Crystal, Symmetry, Case, Theory, Volume [Å³ per atom], measured
WAg, #65, -, GGA-PBEsol, 16, -
InGaAsP, Cm, -, MACE-MPA-0 (machine-learned potential), 25, -
In3GaSe4, #65, -, r²SCAN, 24, -
Ca2FeI6, #225, -, LDA, 31, -
Re3B, #63, -, PET-MAD-S 1.6 (machine-learned potential), 12, volume = 12.21 Å³/atom (diffraction)
ReTe2, #194, -, rev-vdW-DF2, 26, -
MnPtCo2Ni4, Pmm2, -, GGA-PBEsol, 11, -
MnZnS2, Cm, +0.75% biaxial strain in the (001) plane, PET-OMat-S (machine-learned potential), 21, -
Sc3In2N5, I4/mmm, -, GGA-PBEsol, 12, -
rhombohedral GeTe, -, -, GGA-PBE, 28, GeTe (Fm-3m): volume = 26.81 Å³/atom (diffraction)
Ba3HfTi2O9, Amm2, -, r²SCAN, 14, -
L10 AuCu, P4/mmm, -, WC, 14, volume = 14.39 Å³/atom (diffraction)